DFT results

compound; space group; case; method; remark; result; lab value
trigonal Sn2GeTe3; No. 164; -; HSE06@PBE; -; calculated smallest direct gap 0.368 eV; -
monoclinic AlGaInP3; No. 8; -; MACE-MPA-0 (machine-learned potential); -; lowest ω_opt(Γ) (< 0 if imaginary) 85.99 1/cm; -
tetragonal MgKSb; No. 129; -; DFT-PBEsol; -; volume per atom 31.0 Å³/atom; volume = 31.65 Å³/atom (diffraction)
rhombohedral ordered Sn0.5Si0.5C; No. 160; (0001) in-plane biaxial strain of +2.4%; PBE0@PBE; -; calculated smallest direct gap 3.709 eV; -
rhombohedral NdOF; No. 166; cell parameters taken from GdOF; DFT (LDA); -; calculated energy gap 0.00 eV; -
Sr2TiSnO6; P4/mmm; -; AM05; -; volume per atom 12.8 Å³/atom; -
body-centered cubic Nb; -; -; optB88-vdW; -; "average DOS within approximately ±0.2 eV of the Fermi level 1.568 states/eV per atom; mean magnitude of the group velocity on the Fermi surface 5.468 10⁵ m/s"; -
Cd5ZnS5Se; P3m1; -; DFT-PBEsol; -; mh* (harmonic average over directions) 0.356 m_e; -
O3-type CrNaS2; -; (0001) in-plane biaxial strain of -1%; MACE-MPA-0 (machine-learned potential); -; volume per atom 18.0 Å³/atom; unstrained CrNaS2 (R-3m): volume = 17.67 Å³/atom (4 K, diffraction)
orthorhombic ordered Cd0.5Zn0.5O; No. 26; -; MACE-MPA-0 (machine-learned potential); -; volume per atom 14.5 Å³/atom; -
rhombohedral Li2GeTeO6; No. 146; cell parameters taken from Li2ZrTeO6; DFT-PBE; doubtful; static εr 25.8; -
rhombohedral Be2RbBO3F2; No. 155; -; mBJ; -; calculated smallest direct gap 9.907 eV; optical gap = 8.18 eV (UV absorption edge)
orthorhombic Nb2FeAlBa4O12; No. 38; +4.5% strain along the [010] axis, no transverse cell relaxation; PBEsol+U; -; net spin moment 0.25 Bohr magnetons per atom; -
trigonal ordered In0.25Al0.75N; No. 156; -; PET-OMat-S (machine-learned potential); -; volume per atom 11.9 Å³/atom; -
hexagonal Ru3YSi2; No. 191; (0001) in-plane biaxial strain of -3%; PET-OMAD-S (machine-learned potential); -; volume per atom 15.2 Å³/atom; -
PtCo5Si3; Amm2; -; PET-OMat-S (machine-learned potential); -; formation energy per atom -0.37 eV/atom; -
monoclinic IrRu2HfO8; No. 12; -; DFT-PBE; -; calculated energy gap 0.00 eV; -
rhombohedral AlYO3; No. 148; at 4 GPa; DFT-PBEsol; -; volume per atom 11.0 Å³/atom; AlYO3 (P63/mmc) at ambient pressure: volume = 12.34 Å³/atom (diffraction)
CoCrNiO4; Imma; -; PBE+U; -; volume per atom 10.2 Å³/atom; -
rock-salt AgCl; Fm-3m; at 4 GPa; r2SCAN+D3(BJ); -; me* 0.28 m_e; AgCl (Fm-3m) at ambient pressure: electron mass = 0.43 m_e (polaron mass, cyclotron resonance)
TiTaO4; Cmmm; on the lattice of YTaO4; HSEsol; -; net spin moment 0.17 Bohr magnetons per atom; -
rhombohedral Si2CGe; No. 160; -; LAK; doubtful: it includes the strain energy of another functional's geometry; formation energy per atom 0.45 eV/atom; -
orthorhombic NbTiHf2N4; No. 47; -; rev-vdW-DF2; -; average DOS within approximately ±0.2 eV of the Fermi level 0.388 states/eV per atom; -
monoclinic ordered W1.5Mo0.5IrCu; No. 6; (010) in-plane biaxial strain of +3%; DFT (r2SCAN); -; "unit-cell parameter a 5.516 angstrom; unit-cell parameter b 4.355 angstrom; c 5.671 angstrom; ρ 16.07 g/cm^3; mean nearest-neighbor separation 2.680 angstrom; minimum distance from Cu to its nearest neighbors 2.652 angstrom"; -